Simulation summary

With hybrid DFT (HSE06), we obtain for PbSe4Sn2Zn in C2/m (fixed PbCdSn2Se4 cell) a computed band gap E_g of 0.6 eV.
Calculations on fluorite-type LuH2 in Fm-3m (+3% shear strain between [001] and [110]) with DFT (r2SCAN) yield a computed band gap E_g of 0.0 eV. Experimentally, unstrained LuH2 (Fm-3m) has a band gap of 0 eV (a metal, no gap).
Calculations on AlAs2In3Sb2 in Cmm2 (-0.5% uniaxial strain parallel to [010]) with hybrid DFT (HSE06) yield a computed band gap E_g of 0.6 eV.
Calculations on AgBiBr6Cs2 double perovskite (under 4 GPa pressure) with HSE06@PBE yield a computed band gap E_g of 1.9 eV. Experiment gives AgBiBr6Cs2 (double perovskite, Fm-3m) at ambient pressure a band gap of 1.95 eV (single crystal, indirect).
Calculations on α-NaAlO2 in R-3m with GW (G0W0@r2SCAN) yield a computed band gap E_g of 8.0 eV.
Calculations on ClHLu in R-3m with HSE06+D3(BJ) yield a computed band gap E_g of 0.0 eV.
With hybrid DFT (HSE06), we obtain for CdInPS in R3m (+1.2% uniaxial strain along [0001]) a computed band gap E_g of 1.5 eV.
With hybrid DFT (HSE06), we obtain for MgSb2 in Pna21 a computed band gap E_g of 1.5 eV.